DFT results

Within rev-vdW-DF2, the Ti2Hf2CN (010) surface [Cmmm] (11.4 Å thick film) (remark: doubtful: it includes the strain energy of another functional's geometry) is found to have a surface energy σ of 2.75 J/m2. Rb4HCl3 [P4/mmm] was studied in GGA-PBE, where its harmonic mean of the directional hole effective masses equals 1.930 mₑ. Within GGA-PBEsol, the Al4Co (001) surface [I4/m] (5.7 Å thick film) is found to have a mean distance to the closest neighbouring atom of 2.535 Å, a film thickness t from the outermost nuclear positions of 4.067 Å and a separation of the closest pair of atoms of 2.458 Å. Within MACE-MPA-0+D3(BJ) (machine-learned potential), a two-dimensional (2D) nanosheet of CdCl2-type nickel(II) iodide (2 monolayers) (remark: not the ground state) is found to have an energy of cleavage of 0.33 J/m2. Within TPSS, B20 RuGe (remark: doubtful: it includes the strain energy of another functional's geometry) is found to have a formation energy of -0.33 eV per atom. the AlSc3N4 (010) surface [C2/m] (6.2 Å thick film) was studied in GGA-PBEsol (remark: doubtful: the cells may differ in a second way, such as a distortion that only some of them made, so their differences needn't come from the stated change), where its E_vac − E_CBM equals 2.57 eV. the Si2GeSn (11-20) surface [P3m1] (hydrogen-terminated film, 8.2 Å thick) was studied in r2SCAN meta-GGA, where its E_vac − E_CBM equals 3.28 eV. Cu incorporated on the Mg sublattice (Cu_Mg) (site 4 of 4) in ZnMgO2 [Cm] (1-in-8 replacement) was studied in r2SCAN meta-GGA, where its computed largest energy gap near the Fermi level equals 0.854 eV and its computed energy gap between occupied and unoccupied states equals 0.549 eV. Measurements on ZnMgO2 (alloy, P63mc) find a band gap of 4.5 eV (film).